{"compound": "tetragonal BaYSn2Se", "space_group": "P4/nmm, No. 129", "method": "r²SCAN+rVV10", "ρ_calc [g/cc]": 5.97, "decomposition energy (negative if stable) [meV/atom]": 189, "E_coh per atom [eV/atom]": 4.42, "DOS(EF) [per eV per atom]": 0.44}
{"compound": "CuI", "space_group": "Cmcm", "method": "optB86b-vdW", "magnetization M [μ_B/atom]": 0.00}
{"compound": "monoclinic BaSr8CaSi4Se8", "space_group": "P21/m, No. 11", "method": "r2SCAN meta-GGA", "magnetization M [μ_B/atom]": 0.00}
{"compound": "rhombohedral Zr8O3N6", "space_group": "R-3m, No. 166", "system": "(0001) surface", "method": "r2SCAN meta-GGA", "WF [eV]": 4.47}
{"compound": "orthorhombic Mn5OsN2", "space_group": "Cmmm, No. 65", "method": "r2SCAN meta-GGA", "ρ_calc [g/cc]": 8.63, "decomposition energy (negative if stable) [meV/atom]": 55, "E_coh per atom [eV/atom]": 4.58, "DOS(EF) [per eV per atom]": 0.25}
{"compound": "monoclinic Ta6Ru6AsTe23", "space_group": "Cm, No. 8", "method": "r2SCAN meta-GGA", "ρ_calc [g/cc]": 7.80, "decomposition energy (negative if stable) [meV/atom]": 23, "E_coh per atom [eV/atom]": 4.30, "DOS(EF) [per eV per atom]": 0.09}
{"compound": "triclinic CdZn4Be3Se8", "space_group": "P1, No. 1", "method": "r2SCAN meta-GGA", "magnetization M [μ_B/atom]": 0.00}
{"compound": "zircon lutetium vanadate", "method": "r²SCAN+rVV10", "compression modulus [GPa]": 156, "experiment": "bulk modulus 147 GPa (powder, high-pressure X-ray diffraction in methanol-ethanol)"}
{"compound": "triclinic Ca2Bi10O17", "space_group": "P1, No. 1", "method": "HSE06 hybrid DFT", "theoretical min. direct gap [eV]": 3.51, "theoretical band gap with SOC [eV]": 3.26}
{"compound": "orthorhombic PtAlO4", "space_group": "Cmmm, No. 65", "method": "r2SCAN meta-GGA", "compression modulus [GPa]": 238}
{"compound": "tetragonal CoMn4N4", "space_group": "I4/m, No. 87", "method": "r2SCAN meta-GGA", "ρ_calc [g/cc]": 6.54, "E_coh per atom [eV/atom]": 4.53, "DOS(EF) [per eV per atom]": 0.298}
{"compound": "rhombohedral magnesium sulphate (MgSO4)", "space_group": "R-3c, No. 167", "system": "spin-unpolarized", "method": "r2SCAN meta-GGA", "cell volume per atom [A^3/atom]": 12.1, "experiment": "MgSO4 (Pnma): volume 11.30 Å³/atom (4 K, diffraction)"}